{"formula": "trigonal Cu2InScO4", "sg": "P-3m1, No. 164", "case": "neutral vacancy on the Sc sublattice, 32 atoms/cell", "xc": "DFT-PBEsol", "remark": "doubtful", "total magnetization of the cell [μ_B]": 3, "largest local spin magnetic moment μ_spin [μ_B]": 0.220}
{"formula": "In2AlNSb2", "sg": "I-4m2", "case": "(100) surface, 4.1 Å film", "xc": "DFT-PBEsol", "electron work function [eV]": 4.48}
{"formula": "orthorhombic FeCoB2", "sg": "Pmc2_1, No. 26", "case": "(010) surface plane, t_film = 11.8 Å", "xc": "DFT-PBE", "electron work function [eV]": 4.60}
{"formula": "4H-gold", "case": "(0001) surface plane, t_film = 11.9 Å", "xc": "DFT-PBE", "electron work function [eV]": 5.21, "experiment": "Au (phase not stated): work function 5.1 eV (typical value, very clean surface)"}
{"formula": "open-framework Si (Si24)", "sg": "Cmcm", "case": "B substituting for Si (site 3 of 3), 1 in 36", "xc": "DFT (LDA)", "calculated highest occupied to lowest unoccupied eigenvalue gap [eV]": 0.000}
{"formula": "trigonal calcium digermanide", "sg": "P-3m1, No. 164", "xc": "DFT-PBE", "cell parameter a [Å]": 4.108, "lattice parameter c [Å]": 4.881}
{"formula": "anatase HfO2", "sg": "I41/amd", "case": "(100) surface, 8.0 Å film", "xc": "HSE06@PBE", "calculated lowest direct bandgap [eV]": 6.408, "experiment": "bulk HfO2 (monoclinic, P21/c): smallest direct gap 5.61 eV (powder, 300 K, diffuse reflectance)"}
{"formula": "rocksalt barium selenide", "case": "neutral Se interstitial, 32-atom simulation cell, Ba-rich chemical potentials", "xc": "MACE-MPA-0+D3(BJ) (machine-learned potential)", "formation energy [eV]": 5.50}
{"formula": "rhombohedral InGaN2", "sg": "R3m, No. 160", "case": "(11-20) surface plane, t_film = 8.5 Å", "xc": "PET-OMat-S+D3(BJ) (machine-learned potential)", "surface formation energy [J/m2]": 1.62}
{"formula": "CoFe", "case": "(001) surface slab, approximately 8 Å thick, {110} in cubic notation", "xc": "DFT (LDA)", "mean density of states in a window of roughly ±0.2 eV centred on EF [states/eV per atom]": 1.516, "spin polarisation in the vicinity of the Fermi level [%]": -71.99, "largest local spin magnetic moment μ_spin [μ_B]": 2.489}
{"formula": "beta-brass (CuZn)", "case": "(110) surface plane, t_film = 14.7 Å", "xc": "DFT-PBE", "mean density of states in a window of roughly ±0.2 eV centred on EF [states/eV per atom]": 0.309}
{"formula": "zinc-blende SiGe", "sg": "F-43m", "case": "(110) surface, 9.8 Å film, hydrogen-capped", "xc": "DFT-PBE", "electron affinity χ [eV]": 3.44}
{"formula": "orthorhombic W2MoGe2Si4", "sg": "Fmm2, No. 42", "xc": "DFT-r2SCAN", "mean density of states in a window of roughly ±0.2 eV centred on EF [states/eV per atom]": 0.077}
{"formula": "half-Heusler lithium zinc arsenide", "xc": "DFT-r2SCAN", "bulk elastic modulus [GPa]": 61}
{"formula": "trigonal Ga5Al3N8", "sg": "P3m1, No. 156", "case": "Hg-on-Ga substitution (site 2 of 5), site fraction 1/15", "xc": "DFT-PBE", "remark": "doubtful: the moment doesn't fit the electron count, so bands are partly filled on this k-mesh", "total magnetization of the cell [μ_B]": 0.750, "largest local spin magnetic moment μ_spin [μ_B]": 0.161}
{"formula": "trigonal Si2GeSn", "sg": "P3m1, No. 156", "case": "(11-20) surface plane, H-passivated thin film, t = 8.2 Å", "xc": "PW91", "electron affinity χ [eV]": 3.37}
{"formula": "trigonal PbSi5Ge6", "sg": "P3m1, No. 156", "case": "Bi-on-Si substitution (site 3 of 5), x_Bi = 20%", "xc": "DFT-r2SCAN", "mean dopant-site bond length (CN = 4) [Å]": 2.726, "volumetric strain based on volume per atom [%]": 12.78}
{"formula": "monoclinic Si6C3SnGe2", "sg": "Cm, No. 8", "xc": "DFT-PBE", "bulk elastic modulus [GPa]": 101}
{"formula": "rhombohedral zinc tin antimonide", "sg": "R3m, No. 160", "case": "(11-20) surface plane, t_film = 4.4 Å", "xc": "DFT (LDA)", "electron affinity χ [eV]": 4.39}
{"formula": "C54 titanium disilicide", "case": "(001) surface plane, t_film = 8.5 Å", "xc": "PW91", "remark": "doubtful: it includes the strain energy of another functional's geometry", "surface formation energy [J/m2]": 1.81}
{"formula": "cubic spinel cadmium indate", "case": "neutral H interstitial, relative to the pure elements, supercell of 28 atoms", "xc": "AM05", "remark": "doubtful: it includes the strain energy of another functional's geometry", "formation energy [eV]": 0.26}
{"formula": "tetragonal ditantalum nitride", "sg": "I4_1/amd, No. 141", "case": "(110) surface plane, t_film = 4.6 Å", "xc": "DFT-PBEsol", "electron work function [eV]": 3.89}
{"formula": "monoclinic CoNiSi2", "sg": "P2_1, No. 4", "case": "(001) surface plane, t_film = 13.3 Å", "xc": "AM05", "mean density of states in a window of roughly ±0.2 eV centred on EF [states/eV per atom]": 0.478}
{"formula": "YSc3Cu4", "sg": "Im-3m", "xc": "WC", "mean density of states in a window of roughly ±0.4 eV centred on EF [states/eV per atom]": 0.805}
{"formula": "1T-platinum(IV) sulfide", "xc": "DFT-HSE06", "calculated band gap Eg [eV]": 1.17, "experiment": "band gap 0.95 eV (layer-type structure)"}
{"formula": "rocksalt cesium chloride", "sg": "Fm-3m, No. 225", "xc": "DFT-PBE", "cell parameter a [Å]": 7.064, "mass per unit volume [g cm⁻³]": 3.172, "average distance from each atom to its closest neighbor [Å]": 3.532, "minimum distance between any two atoms [Å]": 3.532, "experiment": "a = 7.1 Å (rock-salt, high-temperature phase, above 445 C), density 3.23 g/cm³ (halite type, high-temperature phase)"}
{"formula": "Pd4Se", "sg": "P-421c", "case": "(001) surface, 5.6 Å film", "xc": "r2SCAN+rVV10", "electron work function [eV]": 5.05}
{"formula": "trigonal RbTlSnF6", "sg": "P3m1, No. 156", "case": "(11-20) surface plane, t_film = 6.2 Å", "xc": "DFT-HSE06", "IP [eV]": 7.58}
{"formula": "Pb4SSe3", "sg": "P4/mmm", "xc": "DFT-HSE06", "calculated band gap Eg [eV]": 0.65}
{"formula": "trigonal LaY", "sg": "P3m1, No. 156", "xc": "DFT-PBE", "mean atomic volume [A^3/atom]": 34.7}
{"formula": "LaAgCoGe2", "sg": "I-4m2", "xc": "DFT-PBEsol", "mean atomic volume [A^3/atom]": 18.5}
{"formula": "Pb4SeS3", "case": "2D form", "xc": "DFT-r2SCAN", "IP [eV]": 4.59}